Computed values

r2SCANh run on Cu2Li4Se3 in Immm finished: magnetic moment = 0.00 μB/atom
r2SCAN run on O2S3Sb2Sr2 in C2 finished: magnetic moment = 0.00 μB/atom
r2SCAN run on GdPt5 in P6/mmm finished: magnetic moment = 1.17 μB/atom
r2SCAN run on CuGaMnSe3 in Cm finished: largest atomic moment = 4.23 μB, magnetisation = 0.00 T, lead of parallel spins over the best other order = -49 meV per magnetic atom
r2SCAN run on BC3Na in Cmmm finished: magnetic moment = 0.00 μB/atom
r2SCAN run on Bi9O8Te3 in C2/m finished: density = 9.60 g/cm³, energy above competing phases = 59 meV/atom, cohesive energy = 3.37 eV/atom, states at Fermi level = 0.15 per eV per atom
r2SCAN run on K2MnO2 in Ibam finished: lead of parallel spins over the best other order = -145 meV per magnetic atom
HSE06 run on gold monocyanide in P6mm finished: computed band gap = 1.53 eV
r2SCAN run on LaSeS in P21/c finished: formation energy = -2.10 eV/atom
r2SCAN+U run on Ni2Co3O8 in R-3m finished: formation energy = -0.98 eV/atom
r2SCAN+D4 run on LiAlSi2O6 in C222 finished: magnetic moment = 0.00 μB/atom
r2SCAN run on Ba3Mn2Fe2O8 in P1 finished: formation energy = -2.26 eV/atom
r2SCAN+D3 run on I12MgZr6 in R-3 finished: density = 5.55 g/cm³
r2SCAN+rVV10 run on FeAlO3(OH) in C2/m finished: volume = 8.1 Å³/atom
r2SCAN run on CsMgNbO4 in F-43m finished: volume = 23.4 Å³/atom
r2SCAN+rVV10 run on AgCsHgO2 in C2/c, spin-restricted finished: formation energy = -0.78 eV/atom
r2SCAN run on BiCs2F6Tl in Fm-3m finished: formation energy = -2.61 eV/atom
PBE run on B4EuRu4 in P4_2/nmc finished: formation energy = -0.33 eV/atom
PBE run on zinc-blende indium monoantimonide in F-43m finished: volume = 36.5 Å³/atom [measured: volume 33.85 Å³/atom (diffraction)]
r2SCAN run on AlGe3La2Mn2 in I-4m2 finished: formation energy = -0.68 eV/atom
PBE run on B4MgOs3 in Cmcm finished: magnetic moment = 0.00 μB/atom
r2SCAN run on ThB in Cmcm finished: magnetic moment = 0.00 μB/atom
r2SCAN+D4 run on Sb(NH3)Cl5 in Cm finished: computed band gap = 1.51 eV
r2SCAN run on BaPdF4 in I4/mcm finished: formation energy = -2.82 eV/atom
r2SCAN run on Cs7I3O6Te2 in P-3 finished: volume = 34.5 Å³/atom
r2SCAN run on K2CuNbS4 in Fddd finished: volume = 26.5 Å³/atom [measured: volume 26.50 Å³/atom (diffraction)]
r2SCANh run on AgF6FeLi in P4_2nm finished: volume = 12.0 Å³/atom
rev-vdW-DF2 run on F6GeK2Sn in Pm finished: density = 3.29 g/cm³
r2SCAN run on CrO4Sc in I4_1/amd finished: density = 3.85 g/cm³, cohesive energy = 5.84 eV/atom, states at Fermi level = 0.39 per eV per atom
r2SCAN run on VIrPt2 in Cmcm finished: shear modulus = 105.2 GPa, Young's modulus = 281 GPa
r2SCAN run on ScNi4B2 in P42/mnm finished: density = 7.00 g/cm³, energy above competing phases = 30 meV/atom, cohesive energy = 5.48 eV/atom, states at Fermi level = 0.45 per eV per atom
r2SCAN run on Li3Mn2NiP3 in P4/nmm finished: magnetic moment = 0.00 μB/atom